r2SCAN run on In5PS4Cl2 [Amm2] finished: D_calc = 3.926 g/cm3, mean NN distance = 2.569 angstrom, cell length a = 9.407 angstrom, cell length b = 9.365 angstrom, lattice parameter c = 7.721 angstrom, first-shell ⟨d⟩ at the In site = 3.038 angstrom
SevenNet-l3i5 (machine-learned potential) run on MgCdS2O8 [Amm2] finished: G_VRH = 24.01 GPa, Young's modulus (Voigt–Reuss–Hill average) = 63.33 GPa
r2SCAN run on ZrV5CN5 [P3m1], biaxially strained by +2% in the (0001) plane finished: near-Fermi-level density of states (DOS, window half-width ≈ 0.4 eV) = 0.455 states/eV per atom, average in-plane stress (σ_xx + σ_yy)/2 (tensile > 0) = 12.27 GPa
MACE-MPA-0 (machine-learned potential) run on NbMoTiVO8 [Cm] (remark: without LO-TO splitting) finished: highest optical phonon frequency at Γ = 834 1/cm
EAM (force field) run on Fe2PtNi [Cmmm], ε_[001] = -1%, uniaxial finished: volume per atom = 11.8 Å³/atom
LDA run on 2H-SiC [P6_3mc] finished: relative total energy (R3m phase taken as zero) = 3.39 meV atom⁻¹
PBEsol run on TbTe2 [P4/nmm], biaxially strained by +0.75% in the (001) plane (remark: doubtful) finished: strain energy E_s = 1.272 meV atom⁻¹
PBEsol run on GaAlAs2 [P3m1], biaxially strained by +1% in the (0001) plane finished: strain energy E_s = 2.193 meV atom⁻¹, average in-plane stress (σ_xx + σ_yy)/2 (tensile > 0) = 1.558 GPa
MACE-MPA-0 (machine-learned potential) run on Pb2HfSnO6 [Amm2] finished: volume per atom = 14.4 Å³/atom
PBE run on MnFe2Ni3 [P4/mmm] finished: volume per atom = 11.4 Å³/atom
PET-OMat-S (machine-learned potential) run on Rb2Cd2Cl3I3 [P-4m2] (remark: without LO-TO splitting) finished: highest optical phonon frequency at Γ = 228 1/cm
non-SCC DFTB (tight binding) run on SiO2 [P6_422], +1.5% [1-100] uniaxial strain, lateral dimensions fixed finished: strain energy E_s = 1.898 meV atom⁻¹, σ_uniaxial (tensile > 0) = 3.117 GPa
GFN1-xTB (tight binding) run on W3NbSSe7 [P3m1] finished: volume per atom = 18.3 Å³/atom
HSE06@PBE run on ferroelectric LiNbO3 [R3c], +2.4% biaxial strain in the (10-10) plane finished: computed minimum direct band gap = 5.305 eV [observed: unstrained LiNbO3 (R3c): smallest direct gap 4.0 eV (single crystal, 298 K, direct transition)]
PBE run on LaCuOS [P4/nmm], biaxially strained by +0.5% in the (110) plane finished: cell length a = 3.998 angstrom, lattice parameter c = 8.598 angstrom, D_calc = 6.055 g/cm3, mean NN distance = 2.396 angstrom, smallest first-neighbour distance of copper = 2.425 angstrom, longest Cu bond length in the first coordination shell = 2.425 angstrom [observed: unstrained LaCuOS (P4/nmm): a = 3.999, c = 8.522 Å (polycrystal, X-ray diffraction); unstrained LaCuOS (P4/nmm): density 6.14 g/cm³ (measured density)]
PBE run on LiBF4 [P-43m] finished: K_0 = 38 GPa
TPSS run on CdSn3O4 [Pm-3m], in the unit cell of CdNi3O4 finished: computed E_gap = 0.00 eV
SevenNet-l3i5 (machine-learned potential) run on CoCu [P-6m2], biaxially strained by -0.8% in the (11-20) plane finished: strain energy E_s = 1.439 meV atom⁻¹, average in-plane stress (σ_xx + σ_yy)/2 (tensile > 0) = -2.498 GPa
r2SCAN run on HgBr2, 2D sheet finished: ionization potential = 7.32 eV
MACE-MPA-0 (machine-learned potential) run on RbAu3S2 [C2/m], ε_[010] = -0.75%, uniaxial finished: volume per atom = 29.9 Å³/atom
PBE run on Al7P4As3 [R3m], R3m site ordering, fraction of unlike pairs = 43% finished: ΔE_f = -0.56 eV/atom
PET-OMat-S (machine-learned potential) run on Al3NPAs [P3m1] finished: lowest ω_opt(Γ) (< 0 if imaginary) = 71.62 1/cm
PET-MAD-S 1.6 (machine-learned potential) run on Ba3Mg2Hf3Sb10 [Amm2] finished: ΔE_f = -0.50 eV/atom
PBE run on Al4P2AsSb [Cm], -3% uniaxial strain along [010] finished: longest Sb bond length in the first coordination shell = 2.656 angstrom, avg. transverse strain ε_T = 0.711 %
PBE run on CoAg2Al [P3m1], antiferromagnetic order between adjacent (10-10) planes finished: near-Fermi-level density of states (DOS, window half-width ≈ 0.4 eV) = 0.709 states/eV per atom, max. atomic spin moment m_s = 0.959 μ_B, ΔE vs. the FM-initialized calculation = 55.18 meV per Co atom
EAM (force field) run on Au3Cu2Ag3 [P-4m2], +1.5% biaxial strain in the (001) plane finished: volume per atom = 15.8 Å³/atom
optB86b-vdW+U run on NaCoO2 [P-3m1] (remark: doubtful: it includes the strain energy of another functional's geometry) finished: relative total energy (R-3m phase taken as zero) = 44.99 meV atom⁻¹
PBEsol run on TiTaW2 [P-3m1], -1% uniaxial strain along [11-20] finished: avg. transverse strain ε_T = 0.345 %
LDA run on BHfN2Cl [I-4m2] (remark: without LO-TO splitting) finished: highest optical phonon frequency at Γ = 1682 1/cm
EAM (force field) run on FePtNi4 [P3m1], biaxially strained by -0.5% in the (0001) plane finished: strain energy E_s = 0.618 meV atom⁻¹, average in-plane stress (σ_xx + σ_yy)/2 (tensile > 0) = -1.741 GPa
r2SCAN run on InBi [Fm-3m] finished: near-Fermi-level density of states (DOS, window half-width ≈ 0.2 eV) = 0.624 states/eV per atom, average electron speed at the Fermi level = 10.66 10⁵ m/s
PBE run on Al3InP4 [Amm2], chemically ordered, Imm2 finished: energy relative to the P-43m ordering = 6.565 meV atom⁻¹